Simulation summary

* chalcopyrite SnZnN2, N-site Se, 1 out of 16: r2SCAN+D3(BJ)-ATM substitutional energy 1.22 eV
* Ca2RhPt3Si4 (C222), As substituting for Si (site 3 of 3), 1 in 12: optPBE-vdW average DOS within approximately ±0.4 eV of the Fermi level 0.406 states/eV per atom
* orthorhombic ZnBaO2 (Pna21, #33), (100) facet, slab thickness = 12.6 Å: DFT-r2SCAN ionization energy 2.85 eV
* rhombohedral ErKTe2 (R-3m, #166): LDA+U+SOC (remark: doubtful: the run may have ended in a false, metastable or unconverged electronic or spin state) net magnetization 0.71 μ_B/atom
* tetragonal GaMnGe (P4/nmm, #129): DFT-HSE06 average DOS within approximately ±0.4 eV of the Fermi level 0.287 states/eV per atom, spin polarization near the Fermi level -18.02 %, maximum atom-resolved spin moment 3.826 μ_B [expt.: ordered moment = 1.66 μB (Cu2Sb type, for Mn, M(I) site)]
* triclinic ordered In0.125Ga0.75Al0.125Sb (P1, #1), neutral In antisite on the Sb site (site 5 of 8), 32-atom host supercell: DFT-HSE06 computed electronic gap between occupied and empty levels 0.000 eV
* monoclinic AlSCl (P21/m, #11), neutral Cl monovacancy, 48-atom simulation cell, with respect to the elemental phases: rVV10 defect formation enthalpy ΔH_f 3.62 eV
* monoclinic Na2GeSe3 (P21/c, #14), Se-site P (site 2 of 3), 1 out of 12: HISS computed largest gap near E_F 1.855 eV, computed electronic gap between occupied and empty levels 1.855 eV, net spin magnetic moment per cell 1 μ_B, maximum atom-resolved spin moment 0.432 μ_B [expt.: undoped Na2GeSe3 (P21/c): band gap = 2.6 eV (absorption edge in optical transmission)]
* trigonal Al6CuAgNi2 (P3m1, #156): DFT-PBEsol enthalpy of formation -0.36 eV/atom
* CaIn6Sn (P4/mmm), neutral In vacancy (site 1 of 2), 32-atom cell: DFT (LDA) average DOS within approximately ±0.4 eV of the Fermi level 0.455 states/eV per atom
* V3W5 (P4/mmm), neutral V-on-W antisite (next to 5 V and 9 W), 32-atom cell: optPBE-vdW average DOS within approximately ±0.4 eV of the Fermi level 0.682 states/eV per atom
* TiRuRhZn, (110) film, about 9 Å thick: vdW-DF-cx average DOS within approximately ±0.2 eV of the Fermi level 0.627 states/eV per atom
* rhombohedral MnTiZr2S6 (R3, #146), neutral Mn antisite on the Zr site (site 1 of 2), 30-atom host supercell: PBEsol+DMFT largest paramagnetic-state d-shell local moment at long times 4.231 μ_B, highest instantaneous on-site magnetic moment of the d electrons 4.306 μ_B
* monoclinic BeHg4STe4 (Cm, #8): DFT-PBEsol V/N 30.0 Å³/atom
* monoclinic VRbP2S7 (C2, #5), neutral interstitial P, 33-atom simulation cell, with respect to the elemental phases: MACE-MPA-0 (machine-learned potential) defect formation enthalpy ΔH_f 0.90 eV
* orthorhombic La4SbS3 (Pmmm, #47): DFT-PBEsol average DOS within approximately ±0.4 eV of the Fermi level 0.517 states/eV per atom